DFT-PBEsol gives K2S (space group Fm-3m, no. 225) (+1% uniaxial strain along [111]) a lattice parameter a of 7.353 Å, a ρ of 1.842 g/cm³, a nearest-neighbor distance averaged over all atoms of 3.178 Å, a min. S–1NN distance of 3.178 Å, a maximum first-shell S–neighbour separation r_max of 3.203 Å and a mean lateral strain ε_lat of -0.303 %. Experimentally, unstrained K2S (Fm-3m) has a density of 1.74 g/cm³. Experimentally, unstrained K2S (antifluorite, Fm-3m) has a = 7.391 Å.
DFT-r2SCAN gives ordered Hf0.75Zr0.25C (space group P4/mmm, no. 123) a lattice parameter a of 3.294 Å, a lattice constant c of 9.315 Å, a ρ of 11.08 g/cm³ and a nearest-neighbor distance averaged over all atoms of 2.318 Å.
DFT-r2SCAN gives hexagonal CdTe a lattice parameter a of 4.632 Å, a lattice constant c of 7.597 Å, a ρ of 5.647 g/cm³, a nearest-neighbor distance averaged over all atoms of 2.839 Å, a min. Cd–1NN distance of 2.839 Å and a maximum first-shell Cd–neighbour separation r_max of 2.844 Å. As measured, CdTe (P63mc) has a = 4.57, c = 7.47 Å (wurtzite, 298 K) and a density of 5.9 g/cm³ (wurtzite, 300 K).
DFT-r2SCAN predicts that HfZrSi2O8 (space group I-4, no. 82) (+1.2% biaxial strain in the (001) plane) has a lattice parameter a of 4.786 Å, a lattice constant c of 10.39 Å, a ρ of 6.337 g/cm³, a nearest-neighbor distance averaged over all atoms of 1.742 Å, a min. Zr–1NN distance of 2.172 Å and a maximum first-shell Zr–neighbour separation r_max of 2.261 Å.
DFT-r2SCAN gives VFe2Al (space group Fm-3m) a lattice parameter a of 5.658 Å, a ρ of 6.955 g/cm³ and a nearest-neighbor distance averaged over all atoms of 2.450 Å. In the lab, it shows a = 5.763 Å (powder X-ray diffraction).
DFT-r2SCAN gives In5NP2As2 (space group R3m) (at 1 GPa) a lattice parameter a of 4.090 Å, a lattice constant c of 50.37 Å, a ρ of 5.461 g/cm³, a nearest-neighbor distance averaged over all atoms of 2.453 Å, a min. In–1NN distance of 2.158 Å and a maximum first-shell In–neighbour separation r_max of 2.617 Å.
DFT-r2SCAN predicts that Cu2HgZrSe2Te2 (space group Fmm2, no. 42) (+1% biaxial strain in the (100) plane) has a lattice parameter a of 8.361 Å, a lattice constant b of 8.684 Å, a lattice constant c of 12.13 Å, a ρ of 6.273 g/cm³, a nearest-neighbor distance averaged over all atoms of 2.535 Å and a min. Se–1NN distance of 2.435 Å.
DFT-r2SCAN gives Cd3Hg2S4Te (space group Imm2) a lattice parameter a of 4.288 Å, a lattice constant b of 4.292 Å, a lattice constant c of 29.77 Å, a ρ of 6.027 g/cm³, a nearest-neighbor distance averaged over all atoms of 2.587 Å and a min. S–1NN distance of 2.556 Å.